trigonal NbGeC$_2$ [P3m1] was studied in LDA (remark: doubtful: it includes the strain energy of another functional's geometry), where its formation energy equals 0.3 eV/atom.

Within GGA-PBE, tetragonal Ba$_2$SnTiO$_6$ [P4/mmm] ((110) in-plane biaxial strain of -0.5%) is found to have a mean electron effective mass of 0.66 m_e.

rhombohedral zinc tin trioxide (ZnSnO$_3$) [R32] was studied in GGA-PBEsol, where its hole mass (harmonic mean over directions) equals 1.601 m_e.

NiAs-type NiTe [P63/mmc] was studied in PW91, where its volume equals 19 Å³/atom. As measured, it has a volume of 18.15 Å³/atom (diffraction).

Within PBE+U, RuFeO2F2 [C2/c] is found to have a theoretical gap between filled and empty bands at the mesh's k-points, which can be wider than the band gap (0 if under 0.1 eV) of 0.43 eV.

Within MS2, tetragonal BaSrHfZrO$_6$ [P4$_2$/mmc] is found to have a theoretical band gap of 3.7 eV.

Within r²SCAN, chalcopyrite copper aluminum selenide ((001) in-plane biaxial strain of +1.5%) is found to have a theoretical smallest direct gap of 1.431 eV. Experimentally, unstrained CuAlSe2 (chalcopyrite, I-42d) has a band gap of 2.67 eV.

Within GGA-PBE, tetragonal Pt$_2$Sb [P4/nmm] is found to have a volume of 19 Å³/atom.